Ba2SrTeO6 [R-3] by hybrid DFT (HSE06) → theoretical E$_{g}$ 5.4 eV
TlAg2Ga3Al4S12 [P21] by hybrid DFT (HSE06) → theoretical E$_{g}$ 3.6 eV
Ga$_{15}$P$_{5}$Se$_{11}$ [No. 8] by DD-RSH-CAM with spin-orbit coupling → theoretical E$_{g}$ 1.6 eV
Cs$_{3}$Li$_{2}$ScF$_{8}$ [No. 164] by G0W0 with spin-orbit coupling → theoretical E$_{g}$ 10.1 eV
LaSc$_{2}$Te$_{4}$ [No. 63] by r2SCAN+rVV10 → theoretical E$_{g}$ 0.0 eV
PbGdFeTiO6 [Pc] by hybrid DFT (HSE06) → theoretical E$_{g}$ 2.6 eV
Lu$_{3}$Sc$_{2}$Ge$_{3}$ [No. 193] by DFT (PBEsol) → theoretical E$_{g}$ 0.0 eV
Bi$_{2}$O$_{3}$ [No. 45] by DD-RSH-CAM with spin-orbit coupling → theoretical E$_{g}$ 3.4 eV; vs experiment: Bi2O3 (phase not stated): band gap = 2.8 eV (300 K, direct)
BaSr$_{2}$Be$_{4}$Si$_{4}$B$_{4}$O$_{21}$ [No. 31] by DFT (r2SCAN) → theoretical E$_{g}$ 7.0 eV
B$_{5}$CN$_{4}$ [No. 82] by DFT (r2SCAN) → theoretical E$_{g}$ 0.0 eV
Ho$_{5}$Si$_{3}$C [No. 193] by DFT (r2SCAN) (remark: 4f levels left out) → theoretical E$_{g}$ 0.0 eV
MgSnN$_{2}$ [No. 166] by hybrid DFT (HSE06) → theoretical E$_{g}$ 3.2 eV; vs experiment: MgSnN2 (alloy, Fm-3m): band gap = 2.3 eV
La3RhO7 [Cmcm] by hybrid DFT (HSE06) → theoretical E$_{g}$ 1.0 eV
Ta(AsO$_{3}$)(TeO$_{3}$) [No. 4] by r2SCAN+rVV10 → theoretical E$_{g}$ 3.8 eV
Cs$_{2}$RbInBiAs [No. 46] by hybrid DFT (HSE06) → theoretical E$_{g}$ 0.9 eV
ZnSb$_{2}$ [No. 141] by hybrid DFT (HSE06) → theoretical E$_{g}$ 0.0 eV